Simulation summary

optB86b-vdW gives C6H10N2O4 (space group Ibam) (pressurized to 8 GPa) a calculated bandgap energy of 1.37 eV.
evGW@r²SCAN gives La2CdPtO6 (space group R-3) (+2.4% uniaxial strain along [1-100]) a calculated bandgap energy of 4.04 eV.
DFT-HSE06 gives Lu2BiO2 (space group I4/mmm) (at 2.5 GPa) a calculated bandgap energy of 0.00 eV. Measurements on Lu2BiO2 (ThCr2Si2 type, I4/mmm) at ambient pressure find a band gap of 0 eV (a metal, no gap).
DFT-r2SCAN predicts that MoTaAsP (space group Imm2) has a calculated bandgap energy of 0.00 eV.
DFT (LDA) predicts that GaNa2H5 (space group P4/mmm) has a calculated bandgap energy of 0.00 eV.
DFT-HSE06 predicts that Ga4As3Bi (space group P-43m) has a calculated bandgap energy of 0.31 eV.
HSE12s+SOC predicts that MgPb4S2Se3 (space group R-3m) has a calculated bandgap energy of 0.31 eV.
DFT-PBEsol predicts that AlIn2GaP3Sb (space group Pm) has a calculated bandgap energy of 0.38 eV.
DFT (LDA) gives Mo3V5 (space group P4/mmm) a calculated bandgap energy of 0.00 eV.
optB88-vdW predicts that InLaSe2 (space group Pm) (remark: doubtful: so small a gap may close between the k-points) has a calculated bandgap energy of 0.05 eV.
r²SCAN+SOC predicts that Al6MoNb (space group P4/mmm) (-4.5% uniaxial strain parallel to [001]) has a calculated bandgap energy of 0.00 eV.
DFT-PBEsol predicts that V5B6 (space group Cmmm) ((001) in-plane biaxial strain of -1.2%) has a calculated bandgap energy of 0.00 eV.
DFT-r2SCAN predicts that Ni3CoGe2 (space group P4mm) ((001) in-plane biaxial strain of +0.8%) has a calculated bandgap energy of 0.00 eV.
DFT-r2SCAN gives CuSnBaSe3 (space group P2_1/m) ((010) in-plane biaxial strain of +1%) a calculated bandgap energy of 0.00 eV.
DFT-HSE06 gives C32H16B2Co2O8 (space group P-1) (+3.6% uniaxial strain along [100], other dimensions held) a calculated bandgap energy of 2.73 eV.
DFT-HSE06 predicts that GaCrF6 (space group R-3) has a calculated bandgap energy of 5.27 eV.
DFT-HSE06 gives U2KSe6 (space group Immm) a calculated bandgap energy of 0.00 eV.
DFT-HSE06 gives RbAg3I6 (space group Cmmm) (at 1.5 GPa) a calculated bandgap energy of 0.00 eV.
GW (G₀W₀@HSE06) gives C3H5N9 (space group P-1) ((001) in-plane biaxial strain of +1.5%) a calculated bandgap energy of 6.78 eV.
DFT (LDA) gives ZnAu2Mg3 (space group Cmmm) a calculated bandgap energy of 0.00 eV.
PBEsol+SOC gives HfS2 (space group P4_2/nmc) a calculated bandgap energy of 0.48 eV. As measured, HfS2 (P-3m1) has a band gap of 2.02 eV (300 K, transmittance and thermoreflectance).
DFT-HSE06 gives AuRbF6 (space group R-3) ((0001) in-plane biaxial strain of +0.5%) a calculated bandgap energy of 4.57 eV.
GW (G₀W₀@PBEsol) gives rock-salt ScSe (space group Fm-3m) (-4.5% biaxial strain in the (111) plane) a calculated bandgap energy of 0.00 eV.
DD-PBE0 predicts that ZnTl2F4 (space group I4/mmm) has a calculated bandgap energy of 5.79 eV.